{"formula": "In2NSb", "sg": "Cm", "case": "-3.6% uniaxial deformation along [100]", "xc": "PBEsol", "calculated bandgap [eV]": 0.00}
{"formula": "Na2TiCr2O7", "sg": "Fmmm", "xc": "PBE+U", "volume per atom [Å3/atom]": 11.4}
{"formula": "ordered Na0.8Li0.2F", "sg": "R-3m", "case": "+0.5% uniaxial deformation along [0001]", "xc": "PBE+D3", "calculated lowest direct bandgap [eV]": 6.488}
{"formula": "NiO", "case": "sheet, on the lattice of SnO", "xc": "PBE", "work function φ [eV]": 4.93}
{"formula": "Fe7Ni", "sg": "Cmmm", "xc": "PBE", "total magnetic moment per atom [μB per atom]": 2.08}
{"formula": "Cs2FeCdC6N6", "sg": "Fm-3m", "case": "(001) plane strained biaxially by +2.4%", "xc": "PBE", "calculated lowest direct bandgap [eV]": 3.843}
{"formula": "C", "sg": "Ia-3", "xc": "r2SCAN", "softest optical mode frequency at q = 0 (negative if unstable) [cm^-1]": 775.1}
{"formula": "Sn5Ge5Si2", "sg": "Cm", "case": "applied [100]–[010] shear of +5.4%", "xc": "PBE", "average nearest-neighbor distance [Å]": 2.546, "shortest bond length from Ge to its first coordination sphere [Å]": 2.454, "distance from germanium to the furthest atom in its first coordination sphere [Å]": 2.740}
{"formula": "GdTiO3", "sg": "Pm-3m", "xc": "PBEsol", "density [g/cm3]": 7.291, "average nearest-neighbor distance [Å]": 2.092, "lattice parameter along the a axis [Å]": 3.863, "mean distance between the gadolinium site and the 12 closest atoms [Å]": 2.732}
{"formula": "RbAu3S2", "sg": "C2/m", "xc": "PBE", "remark": "without LO-TO splitting", "highest Γ-point phonon frequency [cm^-1]": 357}
{"formula": "TaNb2AsO10", "sg": "P-4", "xc": "PET-OMat-S+D3(BJ) (machine-learned potential)", "c44 [GPa]": 40.42}
{"formula": "rutile GeO2", "sg": "P4_2/mnm", "case": "+2.4% biaxial strain in (001), no Poisson relaxation", "xc": "rigid-ion Morse (force field)", "remark": "without LO-TO splitting", "highest Γ-point phonon frequency [cm^-1]": 914, "measured": "unstrained GeO2 (rutile-type, P42/mnm): highest zone-centre phonon = 873 cm⁻¹ (300 K, micro-Raman spectroscopy)"}